First-principles data

In2GaP3 (Cm) (-1.5% biaxial strain in the (001) plane, other dimensions held) was studied in DFT (LDA), where its average electron effective mass equals 0.08 m0. Within DFT (PBEsol), CrMoN2 (P-3m1) (-1% biaxial strain in the (0001) plane) is found to have a lattice parameter a of 2.738 Å, a lattice constant c of 5.382 Å, a mass density of 8.360 g/cm3, a mean nearest-neighbour (NN) spacing of 2.045 Å, a distance from molybdenum to the closest atom in its first coordination shell of 2.143 Å and a maximum distance from Mo to its first-shell neighbors of 2.143 Å. MgGeO3 (R32) was studied in DFT (r2SCAN) (remark: doubtful: it includes the strain energy of another functional's geometry), where its formation enthalpy equals -2.3 eV/atom. Experiment gives MgGeO3 (phase not stated) a formation enthalpy of -1208.3 kJ/mol (298 K). Within revTPSS, Fe4Co5Ni (P4/mmm) (+3% uniaxial strain along [100]) is found to have a density of states within about 0.2 eV of the Fermi energy of 0.733 states/eV per atom, a DOS spin polarization near EF of -59.16 % and a maximum local spin moment of 2.803 μ_B. Within DFT (PBEsol), La4Zr3O12 (R-3) (+4.5% shear strain between [11-20] and [0001]) is found to have a mean nearest-neighbour (NN) spacing of 2.132 Å, a distance from lanthanum to the closest atom in its first coordination shell of 2.366 Å and a maximum distance from La to its first-shell neighbors of 2.598 Å. Within DFT (PBE), ScGa2AlN4 (P-42m) (-0.5% biaxial strain in the (001) plane) is found to have a calculated smallest valence-to-conduction band gap at the same k-point of 3.068 eV. Within DFT (PBE), a freestanding sheet of titanium(IV) sulfide (TiS2) (on the lattice of TiSe2) is found to have a calculated band-gap energy of 0.3 eV. rock-salt HfN (Fm-3m) was studied in SevenNet-l3i5 (machine-learned potential), where its atomic volume equals 12 A^3/atom. In the lab, it shows a volume of 11.53 Å³/atom (diffraction). niobium monocarbide (NbC) (Fm-3m) (on the lattice of ZrC) was studied in DFT (r2SCAN) (remark: without LO-TO splitting), where its highest-frequency Γ mode without LO–TO splitting equals 340 cm^-1. Experiment gives unstrained NbC (Fm-3m) a zone-centre TO phonon of 17 THz (zone-centre optical mode, TO and LO not distinguished). ScB3N4 (P-43m) (on the lattice of AlB3N4) was studied in DFT (PBEsol), where its mean nearest-neighbour (NN) spacing equals 1.630 Å and its Sc-site bond length averaged over the 4 nearest neighbours equals 1.864 Å. Within DFT (PBE), Ga2AlAs3 (P3m1) is found to have an elastic Debye temperature θD of 341.9 K. Within DFT (PBEsol), MnFe2PtNi12 (R-3m) is found to have an atomic volume of 11 A^3/atom. Within PET-MAD-S 1.6 (machine-learned potential), Ge2SiC (Pmm2) (-1% uniaxial strain along [010]) (remark: doubtful: it relaxed to a cell whose proportions differ from the given one's by over 8%) is found to have an atomic volume of 16 A^3/atom. Ge2SbInTe5 (P3m1) (P3m1 order with 10% unlike pairs) was studied in DFT (LDA), where its calculated band-gap energy equals 0.0 eV. A freestanding sheet of NbWMo2S5Se3 (+2% biaxial strain in its plane) was studied in GFN1-xTB (tight binding), where its calculated band-gap energy equals 0.0 eV. Within DFT (PBE), KLaSn2O6 (P4/mmm) (+1% biaxial strain in the (110) plane) is found to have an atomic volume of 14 A^3/atom. CdSn3Cu2O6 (P4mm) was studied in rev-vdW-DF2, where its atomic volume equals 15 A^3/atom. hexagonal LiZnSb (P63mc) (at 3 GPa) was studied in HSE06@PBE, where its calculated smallest valence-to-conduction band gap at the same k-point equals 1.056 eV. Cu2GaAlO4 (P-3m1) (on the lattice of Cu2InAlO4) was studied in hybrid DFT (HSE06), where its calculated smallest valence-to-conduction band gap at the same k-point equals 3.401 eV. KCuTiN2 (P-4m2) was studied in DFT (PBEsol), where its lattice parameter a equals 3.559 Å, its lattice constant c equals 6.141 Å, its mass density equals 3.810 g/cm3, its mean nearest-neighbour (NN) spacing equals 2.166 Å, its distance from copper to the closest atom in its first coordination shell equals 2.014 Å and its maximum distance from Cu to its first-shell neighbors equals 2.014 Å. Within PET-MAD-S 1.6 (machine-learned potential), NbNF (Cmmm) is found to have a bulk modulus B of 187 GPa. Within DFT (PBEsol), HfMoN2 (P4/mmm) (on the lattice of HfZrN2) is found to have a density of states within about 0.2 eV of the Fermi energy of 0.722 states/eV per atom and a Fermi velocity averaged over the Fermi surface of 4.552 10⁵ m/s. Within DFT (PBEsol), GeSi2C2Sn (Cm) (-1.5% biaxial strain in the (100) plane) is found to have a density of states within about 0.2 eV of the Fermi energy of 0.127 states/eV per atom, a strain energy per atom of 5.852 meV atom⁻¹ and an average in-plane stress (σxx + σyy)/2 (tensile > 0) of -4.140 GPa. Within DFT (PBE), CsLaHf2O6 (P4/mmm) (remark: doubtful) is found to have an average electron effective mass of 0.59 m0. Within DFT (PBEsol), α-silicon nitride (-1.5% biaxial strain in the (11-20) plane) is found to have an atomic volume of 10 A^3/atom. When unstrained Si3N4 (P31c) is measured, the volume is 10.49 Å³/atom (diffraction). Within DFT (PBE), PbMnPAs (P3m1) is found to have a formation enthalpy of 0.2 eV/atom. ordered TaSi0.5Ge0.5 (Pmm2) (+1.5% uniaxial strain along [010]) was studied in DFT (r2SCAN) (remark: without LO-TO splitting), where its highest-frequency Γ mode without LO–TO splitting equals 363 cm^-1. Within MACE-MPA-0 (machine-learned potential), L11 NiCu (-1.2% biaxial strain in the (0001) plane) is found to have an atomic volume of 11 A^3/atom. Within DFT (r2SCAN), PbCuPF (P4/mmm) is found to have a formation enthalpy of -0.7 eV/atom. Within DFT (r2SCAN), chromium metal (Cr) (Im-3m) is found to have a second-order elastic constant C44 of 108.7 GPa, a Poisson's ratio (Hill) of 0.287, an isotropic aggregate VP of 7.865 km/s, a transverse wave speed cT in a polycrystalline solid of 4.301 km/s and an elastic Debye temperature θD of 638.3 K. In experiments on it, the C44 is 101 GPa (cubic, single crystal, 298 K, adiabatic), the Poisson's ratio is 0.21 (isotropic), the longitudinal speed of sound is 6.608 km/s (polycrystal, 293 K), the transverse speed of sound is 4000 m/s (polycrystal) and the Debye temperature is 600 K (calorimetric). Within GFN1-xTB (tight binding), InGa2N3 (Cm) (+1.5% biaxial strain in the (001) plane) is found to have a strain energy per atom of 3.534 meV atom⁻¹ and an average in-plane stress (σxx + σyy)/2 (tensile > 0) of 2.562 GPa. Within DFT (r2SCAN), Ni3Fe (P2/m) is found to have a density of states within about 0.2 eV of the Fermi energy of 0.839 states/eV per atom, a DOS spin polarization near EF of -68.51 % and a maximum local spin moment of 2.948 μ_B. Measurements on Ni3Fe (Cu3Au type, Pm-3m) find an ordered moment of 2.97 μB (for Fe, ordered, neutron diffraction).